fcc copper, (110) slab, film thickness 7.6 Å | PBEsol+D3(BJ) | work function Φ: 4.57 eV; vs observed: work function 4.48 eV (single crystal, (110) face, photoelectric yield)
MnZnBr4 (space group P2/m), sheet, 2 layers | HSE | maximum atom-resolved spin moment: 4.541 Bohr magnetons
triclinic ordered MgH2Mo0.5W0.5O5 (space group P1) | r²SCAN (remark: doubtful: it includes the strain energy of another functional's geometry) | excess enthalpy over a mechanical mixture of P-1 MgH2MoO5 and P-1 MgH2WO5: 0.019 meV per atom
rhombohedral Na4PBr (space group R-3m) | rev-vdW-DF2 | calculated E_LUMO − E_HOMO: 0.000 eV
Fe2P-type Pt2Ge (space group P-62m) | DFT-LDA | DOS within ~0.4 eV of E_F: 0.235 states/eV per atom
rhombohedral gallium(III) phosphide (space group R-3m), In_{Ga}, 1 of 26 replaced | GGA-PBEsol | substitutional energy: 0.52 eV
tetragonal Ti2RuCu (space group P4/mmm), (110) slab, film thickness 4.3 Å | rev-vdW-DF2 | calculated electronic band gap: 0.00 eV
scheelite-type NaO4I (space group I41/a), (001) surface, 5.9 Å film | r²SCAN | electron affinity: 5.53 eV